According to HSE06@PBE, ordered Sn0.5Ge0.5N (Ima2, #46) (+1% biaxial strain in the (001) plane) has a calculated lowest direct band-gap energy E_dir of 2.080 eV. At the HSE06@PBE level, ordered InSe0.5S0.5 (P63mc, #186) shows a calculated lowest direct band-gap energy E_dir of 1.219 eV. At the r2SCAN level, Al4P3As (Cm) (+1.2% biaxial strain in the (001) plane) shows a calculated lowest direct band-gap energy E_dir of 2.044 eV. At the PBEsol level, Ca1 Cl1 H1 (P4/nmm, #129) shows a calculated lowest direct band-gap energy E_dir of 3.761 eV. At the GW (G0W0@PBE) level, Hf1 S1 Se1 (P21/m, #11) shows a calculated lowest direct band-gap energy E_dir of 1.463 eV. According to HSE06@PBE, Zn3HgSe4 (Pm) (-1.5% biaxial strain in the (010) plane, other dimensions held) has a calculated lowest direct band-gap energy E_dir of 1.625 eV. At the AM05 level, MgHg3Ge2Se8 (C2) shows a calculated lowest direct band-gap energy E_dir of 0.476 eV. Experiment gives Hf1 O2 (monoclinic, P21/c) at ambient pressure a smallest direct gap of 5.61 eV (powder, 300 K, diffuse reflectance). At the r2SCAN level, Hf1 O2 (P6422, #181) (at 4 GPa) shows a calculated lowest direct band-gap energy E_dir of 5.298 eV. According to HSE06@PBE, InAlO3 (P63/mmc) (-1% biaxial strain in the (10-10) plane) has a calculated lowest direct band-gap energy E_dir of 4.169 eV. Measurements on unstrained BaTiO3 (P4mm) find a smallest direct gap of 3.05 eV (298 K, optical absorption). At the GW (G0W0@LDA) level, tetragonal BaTiO3 (P4mm, #99) (-1.5% uniaxial strain along [001]) shows a calculated lowest direct band-gap energy E_dir of 3.874 eV. At the PBEsol level, RbO3Cl (R3m) shows a calculated lowest direct band-gap energy E_dir of 5.102 eV. Experimentally, O2 Zr1 (tetragonal, P42/nmc) has a smallest direct gap of 5.87 eV (film, nanostructure, 5 nm layers in Al2O3 nanolaminate, Al2O3 absorption subtracted, optical transmission and reflection). At the GW (G0W0@PBE) level, O2 Zr1 (P42/nmc, #137) (+3.6% uniaxial strain along [110]) shows a calculated lowest direct band-gap energy E_dir of 5.281 eV. According to BLYP, Al1 N3 Sc1 Y1 (Imm2, #44) (at 8 GPa) has a calculated lowest direct band-gap energy E_dir of 1.240 eV. Measurements on GaP0.5As0.5 (alloy, F-43m) find a smallest direct gap of 2.04 eV (polycrystal, 1e+17 carriers per cm³, 300 K, electroreflectance). According to GW (G0W0@PBE), CuPt-ordered GaP0.5As0.5 has a calculated lowest direct band-gap energy E_dir of 1.531 eV. According to RPBE, RbYS2 (R-3m) has a calculated lowest direct band-gap energy E_dir of 3.114 eV. At the PBE0@PBE level, Cd1 O2 Sn1 (P21/m, #11) (at 4 GPa) shows a calculated lowest direct band-gap energy E_dir of 2.074 eV. At the PBE level, Bi2WO6 (Cmce) shows a calculated lowest direct band-gap energy E_dir of 0.923 eV. At the PBE level, Ge3 N8 Si2 Sn1 (Pm, #6) (+3.6% biaxial strain in the (001) plane) shows a calculated lowest direct band-gap energy E_dir of 1.804 eV. At the HSE06 level, cubic K2SnCl6 (+0.75% biaxial strain in the (001) plane) shows a calculated lowest direct band-gap energy E_dir of 3.768 eV. According to PBE, ZrGeHf2O8 (P3) (at 8 GPa) has a calculated lowest direct band-gap energy E_dir of 4.467 eV. According to PBEsol0, Mg1 S1 Se1 Zn1 (P3m1, #156) has a calculated lowest direct band-gap energy E_dir of 3.658 eV. According to HSE06, a nanosheet of Hf1 Se2 has a calculated lowest direct band-gap energy E_dir of 2.242 eV. At the LDA level, a nanosheet of ordered ZrS0.5Se1.5 shows a calculated lowest direct band-gap energy E_dir of 0.881 eV. According to HSE06@PBE, a nanosheet of Re2 S3 Se3 W1 (+2% biaxial strain in its plane) has a calculated lowest direct band-gap energy E_dir of 1.084 eV. According to HSE06, CdZnSc4O8 (F-43m) has a calculated lowest direct band-gap energy E_dir of 4.750 eV. At the PW91 level, C1 Mg1 N2 (R-3m, #166) shows a calculated lowest direct band-gap energy E_dir of 4.729 eV. According to LDA, F1 O2 Rb1 S1 (P21/m, #11) (-1% biaxial strain in the (001) plane) has a calculated lowest direct band-gap energy E_dir of 4.040 eV. At the HSE06@PBE level, F5 P1 (P63/mmc, #194) shows a calculated lowest direct band-gap energy E_dir of 10.10 eV. At the r2SCAN+D3(BJ) level, S3 Se1 Ti1 Zr1 (P3m1, #156) shows a calculated lowest direct band-gap energy E_dir of 0.467 eV. At the r2SCAN level, Pb3ZrTi2O9 (Pm) (+3% shear strain between [100] and [010]) shows a calculated lowest direct band-gap energy E_dir of 2.698 eV. According to LDA, Mo2SSe2Te (P3m1) (-1.5% biaxial strain in the (0001) plane) has a calculated lowest direct band-gap energy E_dir of 1.253 eV. At the HSE06 level, zinc-blende SnC (at 4 GPa) shows a calculated lowest direct band-gap energy E_dir of 1.652 eV.